## BaTiO3 in C2221
DFT (PBE) results
volume per atom: 13.8 Å^3/atom
expt.: BaTiO3 (R3m): volume 12.83 Å³/atom (diffraction)

## rhombohedral AlInZn3O6 in R3m, #160, [0001] axis strained uniaxially by -1%
DFT (r2SCAN) results
volume per atom: 11.4 Å^3/atom

## NbVO5 in Cm, +1.5% biaxial strain in the (001) plane
DFT (PBE) results
volume per atom: 13.6 Å^3/atom

## orthorhombic TiPbBa2O6 in Pmm2, #25
DFT (PBEsol) results
volume per atom: 14.3 Å^3/atom

## LaCuO3 in Pm-3m, started as Pm-3m
SevenNet-l3i5 (machine-learned potential) results
volume per atom: 11.6 Å^3/atom
expt.: LaCuO3 (P4/mmm): volume 11.59 Å³/atom (diffraction)

## rhombohedral InSc2Y2N5 in R3m, #160, (0001) plane strained biaxially by +1.5%
PET-OMat-S+D3(BJ) (machine-learned potential) results
volume per atom: 13.0 Å^3/atom

## tetragonal Ta2Si3C5 in I-4m2, #119, (001) plane strained biaxially by +1.6%
DFT (PBEsol) results
volume per atom: 12.0 Å^3/atom

## rhombohedral AlGa2InSb4 in R3m, #160, [11-20] axis strained uniaxially by -3%
DFT (PBEsol) results
volume per atom: 29.8 Å^3/atom